Computed values

compound, symmetry, functional, result, expt.
K2FrBr3, P-3m1, HSE06, computed minimum vertical gap between the valence and conduction bands 5.22 eV; computed band gap including spin-orbit coupling 5.04 eV; computed minimum direct band gap with spin-orbit coupling 5.04 eV, -
Mg3Ta6O11, P-3m1, GW (G0W0 from r2SCAN), computed minimum vertical gap between the valence and conduction bands 1.82 eV; quasiparticle weight at the valence band maximum 0.76; quasiparticle weight at the conduction band minimum 0.77; computed band gap including spin-orbit coupling 1.27 eV; computed minimum direct band gap with spin-orbit coupling 1.77 eV, -
NiCuCs2Cl6, I4/mmm, r2SCAN+U+rVV10, computed minimum vertical gap between the valence and conduction bands 1.07 eV, -
C8H8Cu2N8, P21/c, HSE06, computed minimum vertical gap between the valence and conduction bands 4.22 eV; computed band gap including spin-orbit coupling 4.07 eV, -
V3CuO8, Cm, HSE06, computed minimum vertical gap between the valence and conduction bands 0.43 eV, -
C15H12CoN6O3, P-1, HSE06, computed minimum vertical gap between the valence and conduction bands 3.13 eV, -
fibrous red elemental phosphorus, P-1, HSE06, computed minimum vertical gap between the valence and conduction bands 2.40 eV; computed band gap including spin-orbit coupling 2.34 eV, "P (black phosphorus (orthorhombic), Cmce): band gap 0.33 eV (4.4 K, scanning tunneling spectroscopy)"
SrBaPH, Amm2, HSE06, computed minimum vertical gap between the valence and conduction bands 1.83 eV; computed band gap including spin-orbit coupling 1.83 eV, -